tetragonal NaZnAs [P4/nmm, No. 129] | r2SCAN | lattice constant a 4.142 angstrom | cell parameter along the c axis 7.051 angstrom | density 4.482 g/cm^3 | mean nearest-neighbour (NN) spacing 2.732 angstrom | mean Zn–neighbor distance (4 nearest neighbors) 2.575 angstrom [lab value: a = 4.176 Å]